First-principles data

| formula | symmetry | system | theory | remark | result | experiment |
|---|---|---|---|---|---|---|
| WMoTe4 | Cm, #8 | +0.8% uniaxial deformation along [010] | rev-vdW-DF2 | - | energy relative to the unstrained cell 0.568 meV/atom; uniaxial stress, positive in tension 0.882 GPa | - |
| Si7C | P-43m, #215 | applied [110]–[001] shear of +5.4% | GGA-PBEsol | - | mean distance to the nearest neighbour 2.111 Å; shortest distance from C to its first shell of neighbours 1.979 Å; longest distance from C to its first shell of neighbours 2.025 Å | - |
| MoTaN2 | P-6m2 | - | PET-MAD-S 1.6 (machine-learned potential) | - | lowest optical phonon at the zone centre (negative if imaginary) 112.7 cm⁻¹ | - |
| Ag3CuNi2Sn2 | Pm | +2% biaxial strain in the (001) plane | GGA-PBEsol | - | volume 15.7 Å³ per atom | - |
| HfTa2NbN4 | Cmmm | at 4.5 GPa | GGA-PBE | - | density of states within about 0.2 eV of the Fermi level 0.378 states/eV per atom | - |
| layered LiCoO2 | R-3m | - | HSE | - | computed band gap 4.06 eV | - |
| TiSiO4 (titanium orthosilicate) | C2, #5 | +1.5% uniaxial deformation along [001] | MACE-MPA-0 (machine-learned potential) | - | energy relative to the unstrained cell 0.991 meV/atom; uniaxial stress, positive in tension 1.198 GPa | - |
| Mo4S4Se3Te | Pm, #6 | - | GFN1-xTB (tight binding) | doubtful: it relaxed to a cell whose proportions differ from the given one's by over 8% | computed band gap 0.97 eV | - |
| ZrTiN2 | R-3m, #166 | under biaxial strain of +2% in the (0001) plane | PET-OMat-S (machine-learned potential) | - | volume 11.2 Å³ per atom | - |
| Na3V6N11 | P4bm, #100 | under biaxial strain of +1.2% in the (100) plane | r²SCAN | - | volume 14.1 Å³ per atom | - |
| MgZn2O3 | P3m1, #156 | P3m1 chemical order, 17% hetero-pairs | r²SCAN | doubtful: it includes the strain energy of another functional's geometry | energy relative to the P63mc order 1.432 meV/atom | - |
| Ba2LaAg3O6 | P4/mmm, #123 | under biaxial strain of +4.5% in the (110) plane | SevenNet-0 (machine-learned potential) | - | volume 19.4 Å³ per atom | - |
| CsNaPb2Br6 | P4/mmm, #123 | at a pressure of 3 GPa | GGA-PBE | - | volume 38.1 Å³ per atom | - |
| MoNi2Si6 | P-3m1, #164 | at a pressure of 5 GPa | r²SCAN | - | density of states within about 0.2 eV of the Fermi level 0.246 states/eV per atom | - |
| Sr2HfPbO6 | P4/mmm, #123 | at a pressure of 6 GPa | LDA | - | computed band gap 2.39 eV | - |
| Sc5Ga2N7 | C2/m | - | MACE-MPA-0 (machine-learned potential) | without LO-TO splitting | highest zone-center phonon 610 cm⁻¹ | - |
| BaCaTi2O6 | P4/mmm, #123 | - | r²SCAN | doubtful: it includes the strain energy of another functional's geometry | formation energy -3.40 eV per atom | - |
| InAlGa2O6 | R3, #146 | - | GW (G₀W₀@PBE) | - | computed band gap 4.46 eV | - |
| ε-iron | - | +1.5% uniaxial deformation along [11-20] | PET-OMAD-S (machine-learned potential) | without LO-TO splitting | highest zone-center phonon 299 cm⁻¹ | - |
| NbZrO4 | Pc, #7 | - | MACE-MPA-0 (machine-learned potential) | - | volume 11.7 Å³ per atom | - |
| Sr2HfTiO6 | P4/mmm | +0.5% uniaxial strain along [110] | PET-MAD-S 1.6 (machine-learned potential) | - | energy relative to the unstrained cell 0.300 meV/atom; uniaxial stress, positive in tension 1.498 GPa | - |
| PtNi3Si4 | P21, #4 | +4.5% uniaxial deformation along [001] | GGA-PBE | doubtful | energy relative to the unstrained cell 8.491 meV/atom | - |
| InAs (indium arsenide) | - | under biaxial strain of -4.5% in the (001) plane | RPBE | - | energy relative to the unstrained cell 28.12 meV/atom; mean in-plane stress, positive in tension -3.428 GPa | - |
| PtIn2 | I4/mcm, #140 | - | PET-OMat-S (machine-learned potential) | - | volume 21.1 Å³ per atom | PtIn2 (Fm-3m): volume 21.37 Å³/atom (diffraction) |